Computed values

Heusler Ni2NbSn by DFT-PBE → lattice constant a 6.200 Å; vs lab value: a = 6.162 Å (AlCu2Mn type, powder)
MoSi2-type OsAl2 by DFT-PBEsol → lattice constant a 3.156 Å, lattice constant c 8.296 Å; vs lab value: a = 3.162, c = 8.302 Å